r²SCANh gives BaV6O11 [P63/mmc] a calculated bandgap of 1.0 eV.
r²SCAN+rVV10 predicts that D03 Fe3Ga [Fm-3m] has a magnetic moment of 1.9 Bohr magnetons per atom.
r²SCAN+D3 predicts that B2 AlNi [Pm-3m, no. 221] has a ΔEf of -0.7 eV per atom. Experimentally, it has a formation enthalpy of -120 kJ/mol, or -0.61 eV/atom (B2).
HSEsol predicts that O4WZn [P2/c, no. 13] has a calculated bandgap of 4.5 eV.
r²SCAN+D4 predicts that CuSiO3·H2O [R-3, no. 148] has a C33 of 177 GPa, a C44 of 43.8 GPa and a C66 of 42.7 GPa.
HSE06 hybrid DFT gives YbAl2 [Fd-3m] an a of 7.974 angstrom. Experiment gives it a = 7.884 Å (powder XRD).
rev-vdW-DF2 gives perovskite CoF3Rb a spin contribution to the Co magnetic moment of 2.49 μB. Experiment gives CoF3Rb (phase not stated) an ordered moment of 3 μB (for Co, 4.2 K).
DFT (PBE) predicts that S4TaTl3 [I-43m, no. 217] has a calculated bandgap of 2.5 eV. As measured, it has a band gap of 2.7 eV (optical absorption edge).